Al₂Mg₃O₁₂Si₃ garnet by revPBE (remark: without LO-TO splitting) → highest zone-center phonon 1005 cm⁻¹
double perovskite Ba₂MgO₆W in Fm3̄m by r²SCANh (remark: without LO-TO splitting) → highest zone-center phonon 827 cm⁻¹; vs experimental value: highest zone-centre phonon = 817 cm⁻¹ (ordered perovskite, nu1 mode of WO6 octahedron, Raman)
schafarzikite (FeO₄Sb₂) by r2SCAN meta-GGA (remark: without LO-TO splitting) → highest zone-center phonon 712 cm⁻¹; vs experimental value: highest zone-centre phonon = 709 cm⁻¹ (polarised Raman)
CoLi₃MnNiO₆ in C2 by PET-OMat, harmonic, on a structure that the potential relaxed and DFT didn't (remark: without LO-TO splitting) → highest zone-center phonon 567 cm⁻¹
cubic CaF₂ by RPBE (remark: without LO-TO splitting) → highest zone-center phonon 288 cm⁻¹; vs experimental value: highest zone-centre phonon = 320 cm⁻¹ (fluorite, Raman spectroscopy)
wittichenite BiCu₃S₃ by PBEsol, harmonic, on the crystal relaxed again in that (remark: relaxed again to a volume 9% smaller than its ground state's; without LO-TO splitting) → highest zone-center phonon 357 cm⁻¹; vs experimental value: BiCu3S3 (P212121): highest zone-centre phonon = 331 cm⁻¹ (film, Raman)
diamond cubic Si by B3LYP (remark: without LO-TO splitting) → highest zone-center phonon 518 cm⁻¹; vs experimental value: highest zone-centre phonon = 520 cm⁻¹ (Raman scattering)
parascandolaite (F₃KMg) by optB88-vdW (remark: without LO-TO splitting) → highest zone-center phonon 465 cm⁻¹; vs experimental value: highest zone-centre phonon = 456.7 cm⁻¹ (single crystal, infrared reflectivity at room temperature)
AlCV₂ MAX phase in P6₃/mmc by SCAN (remark: without LO-TO splitting) → highest zone-center phonon 706 cm⁻¹
rock-salt NTi by HSEsol (remark: without LO-TO splitting) → highest zone-center phonon 568 cm⁻¹
ZrSnS3 in Pnma by HSE06+D3 (remark: without LO-TO splitting) → highest zone-center phonon 356 cm⁻¹; vs experimental value: highest zone-centre phonon = 331.5 cm⁻¹ (single crystal, 5 K, Raman)
3C-SiC in F-43m by MS2 (remark: without LO-TO splitting) → highest zone-center phonon 811 cm⁻¹; vs experimental value: highest zone-centre phonon = 797.5 cm⁻¹ (3C (zinc blende), 292 K, FTIR reflectance)
cubic BaO₃Zr in Pm3̄m by r²SCAN0 (remark: without LO-TO splitting) → highest zone-center phonon 511 cm⁻¹; vs experimental value: highest zone-centre phonon = 516 cm⁻¹ (cubic perovskite, single crystal, infrared reflectivity with Kramers-Kronig analysis)
rock-salt AgBr in Fm3̄m by revPBE+D3 (remark: without LO-TO splitting) → highest zone-center phonon 94 cm⁻¹; vs experimental value: highest zone-centre phonon = 79 cm⁻¹ (290 K, far-infrared reflection)
tetragonal BiClO by MS2 (remark: without LO-TO splitting) → highest zone-center phonon 483 cm⁻¹
clausthalite (PbSe) by revPBE+D3 (remark: without LO-TO splitting) → highest zone-center phonon 60 cm⁻¹; vs experimental value: zone-centre TO phonon = 44 cm⁻¹ (300 K)
CGeV₂ MAX phase by GGA-PBEsol (remark: without LO-TO splitting) → highest zone-center phonon 700 cm⁻¹
zinc-blende CuCl in F-43m by rev-vdW-DF2 (remark: without LO-TO splitting) → highest zone-center phonon 148 cm⁻¹; vs experimental value: highest zone-centre phonon = 173 cm⁻¹ (single crystal, 80 K, Raman)
anatase O₂Ti by vdW-DF3-opt2 (remark: without LO-TO splitting) → highest zone-center phonon 614 cm⁻¹; vs experimental value: highest zone-centre phonon = 639 cm⁻¹ (anatase, powder, Raman)
PtSe₂ in P3̄m1 by HSE06+D3 (remark: without LO-TO splitting) → highest zone-center phonon 241 cm⁻¹
GaNdO₃ in Pnma by r²SCAN0 (remark: without LO-TO splitting) → highest zone-center phonon 736 cm⁻¹
zinc-blende BP in F-43m by BLYP (remark: without LO-TO splitting) → highest zone-center phonon 775 cm⁻¹; vs experimental value: highest zone-centre phonon = 794 cm⁻¹ (zinc blende, 300 K, Raman scattering)
roquesite (CuInS₂) by vdW-DF2 (remark: without LO-TO splitting) → highest zone-center phonon 273 cm⁻¹; vs experimental value: highest zone-centre phonon = 328 cm⁻¹ (infrared spectroscopy)
rock-salt CaS by vdW-DF2 (remark: without LO-TO splitting) → highest zone-center phonon 210 cm⁻¹; vs experimental value: highest zone-centre phonon = 229 cm⁻¹ (single crystal, infrared reflection)
NaCl-type BaO by SCAN (remark: without LO-TO splitting) → highest zone-center phonon 102 cm⁻¹; vs experimental value: highest zone-centre phonon = 146 cm⁻¹ (infrared TO mode)
SrBi2Nb2O9 in Cmc21 by LAK (remark: without LO-TO splitting) → highest zone-center phonon 868 cm⁻¹
FLi in Fm3̄m by BEEF-vdW (remark: without LO-TO splitting) → highest zone-center phonon 262 cm⁻¹; vs experimental value: highest zone-centre phonon = 305.2 cm⁻¹
chalcopyrite CuFeS₂ by MS2 (remark: without LO-TO splitting) → highest zone-center phonon 365 cm⁻¹
cubic F₂Sr by PBE0 (remark: without LO-TO splitting) → highest zone-center phonon 281 cm⁻¹; vs experimental value: highest zone-centre phonon = 383 cm⁻¹ (fluorite, 300 K)
antimonselite (Sb₂Se₃) by vdW-DF2 (remark: without LO-TO splitting) → highest zone-center phonon 200 cm⁻¹; vs experimental value: highest zone-centre phonon = 213 cm⁻¹ (at 300 K, by Raman spectroscopy, on a single crystal)
zinc-blende ZnS in F-43m by r²SCAN0 (remark: without LO-TO splitting) → highest zone-center phonon 279 cm⁻¹; vs experimental value: highest zone-centre phonon = 278 cm⁻¹ (at 16 K, by Raman scattering)
AlC₃Ta₄ MAX phase by PBE+D3 (remark: without LO-TO splitting) → highest zone-center phonon 727 cm⁻¹; vs experimental value: highest zone-centre phonon = 685 cm⁻¹ (α, highest Raman-active mode, E1g, Raman spectroscopy)